Computed values

r2SCAN meta-GGA gives a beryllium-on-aluminum substitution (site 2 of 3) in Ga2Al3PAs4 (space group R3m) (1 of 21 replaced) a unit cell dimension a of 3.972 Å, a c-axis lattice parameter of 48.66 Å, a mean distance between the dopant and its 4 nearest neighbours of 2.289 Å and a ΔV/V (per-atom volumes) of -0.775 %. r2SCAN meta-GGA predicts that Hf substituting for Zr in YZr3N4 (space group Pm-3m) (1 in 12) has a unit cell dimension a of 4.649 Å, a mean distance between the dopant and its 6 nearest neighbours of 2.284 Å and a ΔV/V (per-atom volumes) of -0.227 %. r2SCAN meta-GGA predicts that CrB-type ScSi (space group Cmcm) has a unit cell dimension a of 3.998 Å, a length of lattice vector b of 9.903 Å and a c-axis lattice parameter of 3.664 Å. In experiments on it, a = 3.988, b = 9.882, c = 3.659 Å (powder, experimental cell quoted from ICSD 42946, on the paper's own axes). rVV10 gives Br substituting for Se (next to 2 In, 1 Sb and 1 Se) in InSbSe4 (space group P2/m) (1 in 16) a unit cell dimension a of 5.730 Å, a length of lattice vector b of 3.991 Å, a c-axis lattice parameter of 6.962 Å, a mean distance between the dopant and its 4 nearest neighbours of 3.065 Å and a ΔV/V (per-atom volumes) of 1.526 %. GGA-PBEsol predicts that EuRu2P2 (space group I4/mmm) has a unit cell dimension a of 4.024 Å and a c-axis lattice parameter of 9.900 Å. When EuRu2P2 (I4/mmm) is measured, a = 4.029, c = 10.772 Å (X-ray diffraction). r2SCAN meta-GGA predicts that BaAs (space group P-1) has a unit cell dimension a of 4.597 Å, a length of lattice vector b of 5.099 Å, a c-axis lattice parameter of 6.247 Å, a density of 5.241 g/cm^3, a mean nearest-neighbour (NN) spacing of 2.891 Å and a nearest-neighbor distance averaged over As atoms of 2.504 Å. r2SCAN meta-GGA predicts that a phosphorus-on-carbon substitution (site 5 of 6) in Ta3MoSi2C6 (space group P3m1) (1 of 24 replaced) has a unit cell dimension a of 3.234 Å, a c-axis lattice parameter of 16.96 Å, a mean distance between the dopant and its 4 nearest neighbours of 2.330 Å and a ΔV/V (per-atom volumes) of 1.543 %. r2SCAN meta-GGA gives P substituting for Sb (next to 2 Y and 4 Zr) in Y2ZrSb3 (space group I4/mmm) (1 in 15) a unit cell dimension a of 4.290 Å, a c-axis lattice parameter of 18.07 Å, a mean distance between the dopant and its 6 nearest neighbours of 2.698 Å and a ΔV/V (per-atom volumes) of -0.993 %. r2SCAN meta-GGA gives Cd4HgZnTe6 (space group R3) a unit cell dimension a of 7.926 Å and a c-axis lattice parameter of 22.56 Å. r2SCAN meta-GGA gives ZrMo2N3 (space group P63/mcm) a unit cell dimension a of 5.073 Å and a c-axis lattice parameter of 5.762 Å. r2SCAN meta-GGA gives a silicon-on-aluminum substitution (site 2 of 2) in Ga3AlAs4 (space group R3m) (1 of 6 replaced) a unit cell dimension a of 4.022 Å, a c-axis lattice parameter of 78.21 Å, a mean distance between the dopant and its 4 nearest neighbours of 2.402 Å and a ΔV/V (per-atom volumes) of 0.138 %. r2SCAN+D3(BJ) gives Ga6Se5S (space group Cm) a unit cell dimension a of 19.29 Å, a length of lattice vector b of 3.727 Å, a c-axis lattice parameter of 9.085 Å, a density of 4.862 g/cm^3, a mean nearest-neighbour (NN) spacing of 2.417 Å and a lattice angle β of the conventional cell of 117.9 degrees. r2SCAN meta-GGA predicts that a rhodium-on-beryllium substitution in zinc-blende beryllium selenide (1 of 27 replaced) has a unit cell dimension a of 5.187 Å, a mean distance between the dopant and its 4 nearest neighbours of 2.434 Å and a ΔV/V (per-atom volumes) of 1.432 %. r2SCAN meta-GGA predicts that Mo substituting for Au in A15 V3Au (space group Pm-3n) (1 in 8) has a unit cell dimension a of 4.837 Å, a mean distance between the dopant and its 12 nearest neighbours of 2.664 Å and a ΔV/V (per-atom volumes) of -0.171 %. GGA-PBEsol gives NpRu2Si2 (space group I4/mmm) a unit cell dimension a of 4.108 Å, a c-axis lattice parameter of 9.536 Å, a density of 10.22 g/cm^3, a mean nearest-neighbour (NN) spacing of 2.521 Å and a minimum atomic pair distance r_min of 2.364 Å. Experimentally, it has a = 4.136, c = 9.545 Å (diffraction). r2SCAN meta-GGA predicts that Ni substituting for Zn in ilmenite-type ZnGeO3 (space group R-3) (1 in 8) has a unit cell dimension a of 4.961 Å, a c-axis lattice parameter of 13.83 Å, a mean distance between the dopant and its 3 nearest neighbours of 2.030 Å and a ΔV/V (per-atom volumes) of -0.376 %.